{"formula": "LaNiO2", "sg": "P4/mmm, no. 123", "case": "+1.6% uniaxial strain along [001]", "xc": "hybrid DFT (HSE06)", "mean atomic volume [Å^3/atom]": 13.3}
{"formula": "NaRuS2", "sg": "P-3m1, no. 164", "xc": "DFT-PBEsol", "mean atomic volume [Å^3/atom]": 17.5}
{"formula": "Ir2Bi5O12", "sg": "C2/m, no. 12", "xc": "MACE-MPA-0 (machine-learned potential)", "mean atomic volume [Å^3/atom]": 15.0}
{"formula": "Sc4FeZn3", "sg": "P4/mmm, no. 123", "xc": "DFT-PBEsol", "mean atomic volume [Å^3/atom]": 17.1}
{"formula": "Ti3NiS6", "sg": "R-3, no. 148", "case": "-3% uniaxial strain along [1-100]", "xc": "DFT (r2SCAN)", "mean atomic volume [Å^3/atom]": 16.6, "expt.": "unstrained Ti3NiS6 (R-3): volume = 16.95 Å³/atom (diffraction)"}
{"formula": "Ga2Al4N3As3", "sg": "P3m1, no. 156", "xc": "PET-OMat-S (machine-learned potential)", "mean atomic volume [Å^3/atom]": 16.6}
{"formula": "Pb3GeO8", "sg": "P2", "case": "-4.5% biaxial strain in the (001) plane", "xc": "DFT (r2SCAN)", "mean atomic volume [Å^3/atom]": 12.0}
{"formula": "PdNiInSn", "sg": "P4mm, no. 99", "case": "-1.2% uniaxial strain along [001]", "xc": "vdW-DF2", "mean atomic volume [Å^3/atom]": 21.1}
{"formula": "KLuTe2", "sg": "R-3m, no. 166", "xc": "MACE-MPA-0 (machine-learned potential)", "mean atomic volume [Å^3/atom]": 34.9}
{"formula": "AgCuHgSnTe4", "sg": "I-4, no. 82", "xc": "SevenNet-0 (machine-learned potential)", "mean atomic volume [Å^3/atom]": 33.0}
{"formula": "BaFeNiP2", "sg": "F222, no. 22", "xc": "DFT-PBEsol", "mean atomic volume [Å^3/atom]": 17.5}
{"formula": "AuCuIn2Bi4", "sg": "P3m1, no. 156", "case": "-1% biaxial strain in the (0001) plane", "xc": "DFT (r2SCAN)", "mean atomic volume [Å^3/atom]": 27.3}